First-principles data

Compound; Space group; System; expt.; Theory; Remark; Result
monoclinic Na₃Li₅Fe₄O₁₂; #5; -; -; r²SCAN+U; -; formation energy -1.7 eV/atom
Ba2Ir4B; Imm2; no spin; -; DFT (r2SCAN); -; "density 12.34 g/cm³; cohesive energy 5.85 eV/atom; states at Fermi level 0.46 per eV per atom"
MnFeSiO4; Cmc21; -; -; hybrid DFT (HSE06); -; volume 11 Å³/atom
triclinic NaAlSn₅; #1; -; -; DFT (PBE); -; formation energy -0.1 eV/atom
monoclinic S₃O₄F₆; #5; -; -; r²SCAN+D4; -; formation energy -1.5 eV/atom
triclinic Mn₂TiO₆; #1; -; -; r²SCAN+rVV10; -; net magnetic moment 0.0 μB/atom
tetragonal Fr₂AuBr₅; #123; -; -; DFT (r2SCAN); the magnetic order is undecided; "largest atomic moment 0.13 μB; magnetisation 0.00 T; size of the spin polarisation at Fermi level 0.0 %; lead of parallel spins over the best other order -4 meV per magnetic atom"
cubic Sr₆Sn₂NH; #225; -; -; DFT (PBE); -; formation energy -0.7 eV/atom
Ni2O3; Fddd; -; -; r²SCAN+U; -; volume 10 Å³/atom
cubic CsKO; #216; -; -; r²SCAN+rVV10; -; formation energy -1.1 eV/atom
orthorhombic BaZrTe₃; #62; -; -; r²SCAN+rVV10; -; theoretical least direct gap 0.23 eV
orthorhombic Co₃NiBeB₃; #31; -; -; DFT (PBEsol); -; net magnetic moment 0.0 μB/atom
half-Heusler HoPtSb; -; -; -; DFT (PBE); -; volume 24 Å³/atom
trigonal Y₂NH₃; #164; -; -; r²SCANh; -; "theoretical least direct gap 2.14 eV; density 5.19 g/cm³; energy above competing phases 11 meV/atom"
tetragonal RbNa₂Au₂; #139; -; -; DFT (r2SCAN); -; theoretical band gap 0.0 eV
BaTiF5; Imma; -; -; DFT (r2SCAN); -; net magnetic moment 0.0 μB/atom
rhombohedral Na₃MoSe₃; #148; -; -; DFT (r2SCAN); -; formation energy -1.0 eV/atom
tetragonal CaBiO₂Cl; #107; -; -; r²SCAN+rVV10; -; "density 5.78 g/cm³; energy above competing phases 20 meV/atom; cohesive energy 4.60 eV/atom"
cubic nickel hydride (NiH); #221; -; -; DFT (r2SCAN); -; "density 7.01 g/cm³; energy above competing phases 57 meV/atom; cohesive energy 3.45 eV/atom; states at Fermi level 0.46 per eV per atom"
zabuyelite (lithium carbonate); #15; start: r²SCAN; optical gap = 7.5 eV (roughly, between 7.1 and 7.6 eV by the onset's assumed shape, at 295 K, by reflection electron energy loss spectroscopy); GW (G0W0 from r²SCAN); -; theoretical band gap 9.5 eV
hexagonal Ba₃Ir(CN)₃; #176; -; -; hybrid DFT (HSE06); -; theoretical least direct gap 1.72 eV
C40 VSi2; P6222; -; formation enthalpy = -125.52 kJ/mol (298 K); DFT (r2SCAN); -; formation energy -0.5 eV/atom
Mg2RuH4; Cmcm; -; -; DFT (PBE); -; theoretical band gap 0.9 eV
monoclinic RuO₂F; #15; -; -; DFT (r2SCAN); -; "spin polarisation of a current along its best direction 0.0 %; largest altermagnetic splitting 0.00 eV; mean altermagnetic splitting 0.000 eV; lead of the best altermagnetic order over the best other -1.5 meV per magnetic atom"